U6Ni (I4/mcm): calculated and measured properties

### Volume
| source | value | notes |
|---|---|---|
| r2SCAN meta-GGA | 19.17 Å³/atom | calculated |
| DFT (PBE) | 19.48 Å³/atom | calculated |
| lab | 20.01 Å³/atom | diffraction |

### Density
| source | value | notes |
|---|---|---|
| r2SCAN meta-GGA | 18.4 g/cm³ | calculated |
| DFT (PBE) | 18.1 g/cm³ | calculated |
| lab | 17.6 g/cm³ | - |
| lab | 17.8 g/cm³ | theoretical density |

### Band gap
| source | value | notes |
|---|---|---|
| r2SCAN meta-GGA | 0.00 eV | calculated |
| DFT (PBE) | 0.00 eV | calculated |
| lab | 0 eV | a metal, no gap |